crystal	space group	experiment	method	result
Na2B8O13	P21/c	-	HSE06+D3	a 8.339 angstrom; unit-cell parameter b 17.705 angstrom; cell parameter along the c axis 6.475 angstrom; ∠(a, c) 97.54 degrees
AlB2-type CrB2	P6/mmm	bulk modulus 230 GPa (powder, high-pressure X-ray diffraction)	MS2	bulk modulus B_0 251 GPa